DFT results

Formula & Space group & System & measured & Theory & Result \\
\hline
GaIn$_3$P$_4$ & P-4m2 & - & In0.75Ga0.25P (P63mc): band gap 1.6 eV (nanostructure, 10 K, photoluminescence assigned to band-to-band emission) & HSE06 & calculated least direct gap 1.58 eV; calculated band gap with spin-orbit coupling 1.55 eV \\
K$_3$Si$_2$As$_3$ & Cm & spin-unpolarized & - & r2SCAN+rVV10 & calculated least direct gap 1.89 eV \\
post-titanite CaGe$_2$O$_5$ & - & - & - & HSE06 & calculated least direct gap 4.88 eV \\
AlCuSi$_2$P$_4$ & I-4 & - & - & HSE06+D3 & calculated least direct gap 1.61 eV; density 3.14 g/cm³; energy above competing phases -10 meV/atom \\
V$_2$Ca$_3$O$_8$ & R-3c & - & V2Ca3O8 (R3c): optical gap 3.5 eV (fundamental absorption boundary, optical absorption) & HSE06 & calculated least direct gap 5.01 eV \\
BiAsSe3 & Pnma & - & - & HSE06+D3 & calculated least direct gap 1.20 eV; density 7.00 g/cm³ \\
Cu$_6$Li$_8$Te$_7$ & R3 & - & - & r2SCAN+rVV10 & calculated least direct gap 1.82 eV \\
HgCuI$_3$ & C222$_1$ & - & - & HSE06 & calculated least direct gap 1.81 eV \\